First-principles data

HSEsol run on T′-Nd2CuO4 (remark: 4f moments left out) finished: spin magnetic moment μ_S on the copper atom = 0.64 μ_B [lab value: ordered moment 0.4 μB (single crystal, for Cu, 78 K, neutron diffraction)]
HSE06+D3 run on α-Gd finished: C33 = 85.3 GPa, C44 = 28.3 GPa, C66 = 30.4 GPa [lab value: C33 71.2 GPa (hexagonal, single crystal, 298 K), C44 20.8 GPa (single crystal)]
GGA-PBEsol run on α-AlH3 finished: ΔH_f = -0.03 eV/atom [lab value: formation enthalpy -2.73 kcal/mol (298 K)]
revPBE run on α-SnS [Pnma, No. 62] finished: volume = 27.5 Å³ per atom [lab value: volume 24.31 Å³/atom (diffraction)]
B3LYP run on Tl2Hg3S4 [C2/c, No. 15], on the r2SCAN+rVV10 structure (remark: it relaxed far from the starting structure) finished: calculated lowest direct bandgap = 2.84 eV
BLYP run on BaSn2S5 [Pccn] finished: volume = 29.1 Å³ per atom [lab value: volume 25.21 Å³/atom (293 K, diffraction)]
HSE06+D3 run on PbCu2O2 [C2/c, No. 15] finished: volume = 14.4 Å³ per atom [lab value: volume 15.08 Å³/atom (diffraction)]
HSE run on rock-salt EuS [Fm-3m, No. 225] finished: bulk modulus K = 50 GPa [lab value: bulk modulus 61 GPa (298 K)]
AM05 run on AgBiP2Se6 [R-3, No. 148] (remark: it relaxed far from the starting structure) finished: ΔH_f = -0.20 eV/atom
GGA-PBEsol run on matlockite-type BiOI finished: lattice parameter a = 3.978 Å, unit cell dimension c = 9.312 Å [lab value: a = 4.02, c = 9.16 Å (E0_1 type)]
revTPSS run on LaOs2 [P63/mmc] finished: ΔH_f = 0.03 eV/atom
r2SCAN+D3 run on Mo2S3 [P21/m, No. 11] finished: magnetic moment = 0.03 Bohr magnetons per atom